Computed values

Task: estimate the DFT (r2SCAN) result for tetragonal BaHN (space group I4mm).
Answer: average electron effective mass 0.46 mₑ

Task: estimate the hybrid DFT (HSE06) result for orthorhombic Ga$_{3}$AlPAs$_{3}$ (space group Amm2).
Answer: computed bandgap energy 1.73 eV

Task: estimate the DFT (PBEsol) result for orthorhombic Sr$_{2}$Cu$_{2}$In (space group Immm).
Answer: density of states within about 0.2 eV of the Fermi energy 0.565 states/eV per atom, G$_{Hill}$ 20.98 GPa, E$_{VRH}$ 54.20 GPa, ν$_{H}$ 0.292, aggregate compressional wave velocity V$_{P}$ 3.556 km s⁻¹ and shear sound speed (polycrystalline) 1.928 km s⁻¹

Task: estimate the revTPSS result for tetragonal TiNb$_{3}$ (space group P4/mmm).
Answer: density of states within about 0.2 eV of the Fermi energy 1.647 states/eV per atom and average Fermi velocity 4.030 10⁵ m/s

Q: What does SCAN+rVV10 give for Ruddlesden-Popper strontium orthotitanate (space group I4/mmm) (+1.5% equibiaxial strain in (110))?
A: The volume is 13.8 A^3/atom.
In the lab, unstrained Sr2TiO4 (I4/mmm) shows a volume of 13.58 Å³/atom (diffraction).

Task: estimate the r²SCAN+D3(BJ) result for Bi2Te3-type indium(III) telluride (space group R-3m) (uniaxially strained by +1.5% along [11-20]).
Answer: density of states within about 0.2 eV of the Fermi energy 0.228 states/eV per atom, energy difference ΔE with respect to the unstrained lattice 1.280 meV/atom and stress along the uniaxial loading direction (positive for tension) 0.869 GPa

Task: estimate the MACE-MPA-0 (machine-learned potential) result for orthorhombic In$_{5}$N$_{2}$PSb$_{2}$ (space group Imm2).
Answer: enthalpy of formation 0.10 eV/atom

Task: estimate the hybrid DFT (HSE06) result for orthorhombic TiRu$_{3}$O$_{8}$ (space group Immm) (remark: doubtful: it includes the strain energy of another functional's geometry).
Answer: enthalpy of formation -1.43 eV/atom

Q: What does DFT (r2SCAN) give for β-LiAl (space group Fd-3m) (+0.75% biaxial strain in the (110) plane)?
A: The calculated density is 1.744 g/cm³, the average nearest-neighbour interatomic distance is 2.748 Å, the shortest Al–neighbor distance in the first coordination shell is 2.749 Å, the largest Al–ligand distance in the first coordination shell is 2.768 Å and the strain perpendicular to the (110) plane is -0.217 %.
In the lab, unstrained LiAl (δ, cubic, Fd-3m) shows a density of 1.725 g/cm³.

Q: What does DFT (PBEsol) give for tetragonal RbMgSb (space group P4/nmm)?
A: The elastic stiffness constant C$_{13}$ is 13.20 GPa, the elastic stiffness constant C$_{33}$ is 31.59 GPa, the elastic stiffness constant C$_{44}$ is 9.89 GPa, the ν$_{H}$ is 0.242, the aggregate compressional wave velocity V$_{P}$ is 3.260 km s⁻¹ and the shear sound speed (polycrystalline) is 1.901 km s⁻¹.

Task: estimate the MVS result for cubic NaMoGa$_{2}$F$_{6}$ (space group Fm-3m).
Answer: maximum local spin moment 2.583 Bohr magnetons

Task: estimate the DFT (PBEsol) result for tetragonal ZrNi$_{2}$Si$_{2}$ (space group I4/mmm) (under 7.5 GPa pressure).
Answer: a 3.679 Å, c-axis length 9.551 Å, calculated density 6.803 g/cm³, average nearest-neighbour interatomic distance 2.346 Å, shortest Si–neighbor distance in the first coordination shell 2.223 Å and largest Si–ligand distance in the first coordination shell 2.280 Å
As measured, ZrNi2Si2 (I4/mmm) at ambient pressure has a = 3.75, c = 9.68 Å (diffraction).

Task: estimate the DFT (r2SCAN) result for Hg3BeSe2Te2 (space group R3m).
Answer: volume 29.4 A^3/atom

Task: estimate the PET-OMat-S (machine-learned potential) result for tetragonal Na$_{2}$AlGaS$_{4}$ (space group I-4) (remark: without LO-TO splitting).
Answer: highest phonon wavenumber at q = 0 (without LO–TO splitting) 428 cm-1

Q: What does DFT-LDA give for tetragonal ruthenium monoboride (space group I4$_{1}$md)?
A: The ρλ figure of merit for basal-plane transport is 9.198 10⁻¹⁶ Ω m² and the product of resistivity and electron mean free path along the c direction is 9.895 10⁻¹⁶ Ω m².

Task: estimate the revTPSS result for 1T-palladium diselenide (sheared by +1.5% between the [0001] and [1-100] axes).
Answer: density of states within about 0.2 eV of the Fermi energy 0.396 states/eV per atom, average Fermi velocity 5.486 10⁵ m/s, energy difference ΔE with respect to the unstrained lattice 0.328 meV/atom and shear stress 0.346 GPa